Computed values

We ran r2SCAN on cubic Zr$_4$C$_3$N (Pm$\bar{3}$m, cubic) (cell parameters taken from Ti$_4$C$_3$N) and found that its bulk modulus B is 593 GPa.
When cubic HfC (Fm$\bar{3}$m, cubic) (cell parameters taken from TaC) is calculated with PBEsol, the bulk modulus B is 395 GPa. In experiments on unstrained HfC (Fm-3m), the bulk modulus is 241 GPa (298 K).
When monoclinic In$_4$SeS$_3$ (Pm, monoclinic) is calculated with PBEsol, the bulk modulus B is 33 GPa.
We ran PET-MAD-S 1.6+D3(BJ) (machine-learned potential) on β-HgS and found that its bulk modulus B is 57 GPa. As measured, HgS (phase not stated) has a bulk modulus of 68.6 GPa.
When body-centered cubic V is calculated with PBEsol, the bulk modulus B is 198 GPa. In experiments on it, the bulk modulus is 162 GPa.
When HgBeS2 (P63mc) is calculated with PET-OMAD-S (machine-learned potential), the bulk modulus B is 68 GPa.
When In2GeSiO7 (Cm) is calculated with SevenNet-l3i5+D3(BJ) (machine-learned potential), the bulk modulus B is 129 GPa.
When bct Sn (I4/mmm) is calculated with PET-OMat-S (machine-learned potential) (remark: doubtful: it relaxed to a cell whose proportions differ from the given one's by over 8%), the bulk modulus B is 49 GPa. As measured, it has a bulk modulus of 56.65 GPa (body-centered tetragonal, high-pressure phase, extrapolated to zero pressure, diamond anvil XRD).
When monoclinic HfSi$_4$C$_5$ (Cm, monoclinic) is calculated with PET-MAD-S 1.6 (machine-learned potential), the bulk modulus B is 201 GPa.
When AuCu3-type YIn$_3$ is calculated with PBE, the bulk modulus B is 54 GPa.
We ran PET-OMat-S (machine-learned potential) on triclinic NiNb$_2$O$_6$ (P$\bar{1}$, triclinic) and found that its bulk modulus B is 86 GPa.
We ran PET-MAD-S 1.6 (machine-learned potential) on rhombohedral In$_6$GaN$_2$As$_5$ (R3m, rhombohedral) and found that its bulk modulus B is 69 GPa.
When tetragonal Nb$_2$Mo$_3$ (I4/mmm, tetragonal) is calculated with PET-MAD-S 1.6 (machine-learned potential), the bulk modulus B is 151 GPa.
We ran PET-OMat-S (machine-learned potential) on tetragonal Ba$_2$Pd$_4$PSi$_3$ (P4mm, tetragonal) and found that its bulk modulus B is 77 GPa.
When Ag is calculated with PW91, the bulk modulus B is 93 GPa. Experiment gives Ag (Fm-3m) a bulk modulus of 104 GPa (300 K).
We ran rigid-ion Morse (force field) on monoclinic GeSi$_3$O$_8$ (P2/m, monoclinic) and found that its bulk modulus B is 298 GPa.
When Fe4PtNi3 (C2/m) is calculated with EAM (force field), the bulk modulus B is 154 GPa.
When trigonal Ga$_3$P$_2$As (P3m1, trigonal) is calculated with PBEsol, the bulk modulus B is 80 GPa.
We ran PET-OMat-S (machine-learned potential) on orthorhombic PbPd$_3$S$_4$ (Pmmm, orthorhombic) and found that its bulk modulus B is 66 GPa.
We ran MACE-MPA-0 (machine-learned potential) on orthorhombic Ti$_2$CoNiSi$_2$ (Amm2, orthorhombic) and found that its bulk modulus B is 181 GPa.
We ran PET-OMAD-S (machine-learned potential) on rocksalt SiC and found that its bulk modulus B is 259 GPa. When SiC (zinc-blende (B3, 3C), F-43m) is measured, the bulk modulus is 228 GPa (powder, 300 K, in situ synchrotron XRD).
When tetragonal NdSH (P4/nmm, tetragonal) is calculated with PBE, the bulk modulus B is 73 GPa.
When GeSe (P63/mmc) is calculated with LDA, the bulk modulus B is 66 GPa. Experiment gives GeSe (Pnma) a bulk modulus of 37.9 GPa.
We ran SevenNet-0 (machine-learned potential) on rhombohedral FePtNi$_2$ (R$\bar{3}$m, rhombohedral) and found that its bulk modulus B is 236 GPa.